Calculated properties

1. HfWGe2Si2 [C2]: PBEsol atomic volume 15 A^3/atom
2. GaAlN2 [P3m1]: PBE atomic volume 11 A^3/atom
3. ZrSi3C2Ge2 [R3m], at 4 GPa: PBEsol atomic volume 14 A^3/atom
4. RuPdNi2Si4 [Pm]: BLYP atomic volume 14 A^3/atom
5. InAl2As3 [Imm2]: PBE atomic volume 25 A^3/atom
6. Zn4SSe2Te [Ama2]: Stillinger-Weber (force field) atomic volume 24 A^3/atom
7. Ba2YBiO6 [P4/mmm], P4/mmm order with 67% unlike pairs: SevenNet-0 (machine-learned potential) atomic volume 17 A^3/atom [experiment: Ba2YBiO6 (Fm-3m): volume = 15.73 Å³/atom (diffraction)]
8. 4H-silicon carbide, input structure in space group P63mc: non-SCC DFTB (tight binding) atomic volume 11 A^3/atom [experiment: SiC (51-layer polytype, R3m): volume = 10.34 Å³/atom (diffraction)]
9. IrAl2 [P4/mmm]: PBE atomic volume 17 A^3/atom
10. Zr2CS MAX phase [P63/mmc]: MACE-MPA-0 (machine-learned potential) atomic volume 16 A^3/atom [experiment: volume = 15.12 Å³/atom (diffraction)]
11. Fe2CoNi2 [R-3m], -1.5% equibiaxial strain in (0001): PBEsol atomic volume 10 A^3/atom
12. Sr2ZrSnO6 [Fm-3m]: r²SCAN+SOC atomic volume 14 A^3/atom
13. ordered Si0.5Ge0.25Sn0.25 [P3m1], +1% uniaxial strain parallel to [0001]: GFN1-xTB (tight binding) atomic volume 25 A^3/atom
14. Au5Pd3Sn8 [P-3m1]: r2SCAN atomic volume 22 A^3/atom
15. W2CuAl5 [P4/mmm]: r2SCAN atomic volume 14 A^3/atom
16. MgPbSn [Fmmm]: MACE-MPA-0 (machine-learned potential) atomic volume 27 A^3/atom
17. Fe8Co7Ni [P4/mmm], -1% equibiaxial strain in (001): EAM (force field) atomic volume 11 A^3/atom
18. ThRh2Si2 [I4/mmm], -1.2% biaxial strain in the (100) plane: PET-OMat-S (machine-learned potential) atomic volume 17 A^3/atom
19. Ag2In2Sb [Cm]: AM05 atomic volume 22 A^3/atom
20. MnP2FeO6 [R3]: SevenNet-l3i5 (machine-learned potential) atomic volume 17 A^3/atom
21. lanthanum niobate [P-4m2]: MACE-MPA-0 (machine-learned potential) atomic volume 13 A^3/atom [experiment: LaNbO4 (C2/c): volume = 13.85 Å³/atom (diffraction)]
22. simple cubic Bi [Pm-3m]: PBE atomic volume 35 A^3/atom [experiment: Bi (R-3m): volume = 34.99 Å³/atom (4 K, diffraction)]
23. ordered MoS0.5Se1.5 [Pmn21], -2.4% equibiaxial strain in (001): rev-vdW-DF2 atomic volume 19 A^3/atom
24. ordered Ga0.5Al0.5Sb0.75As0.25 [R3m]: MACE-MPA-0 (machine-learned potential) atomic volume 28 A^3/atom
25. Hf2S3Se [P3m1]: PBE+D3(BJ) atomic volume 23 A^3/atom
26. ordered TiGa0.5Al0.5 [Pmmm], -2% equibiaxial strain in (001): PET-OMAD-S (machine-learned potential) atomic volume 15 A^3/atom
27. WMoIrPt [Pmm2]: r2SCAN atomic volume 15 A^3/atom
28. rock-salt strontium telluride, +0.8% equibiaxial strain in (001): LDA atomic volume 35 A^3/atom
29. Al2GaBAs4 [P-42m], +1.2% equibiaxial strain in (001): PBEsol atomic volume 21 A^3/atom
30. ZrSnS3Se [P3m1], -3.6% biaxial strain in the (0001) plane: MACE-MPA-0+D3(BJ) (machine-learned potential) atomic volume 22 A^3/atom
31. Co2NiSi6 [P-3m1], at 16 GPa: GFN1-xTB (tight binding) atomic volume 13 A^3/atom
32. ordered In0.5Ga0.5Se [P-6m2]: LDA atomic volume 26 A^3/atom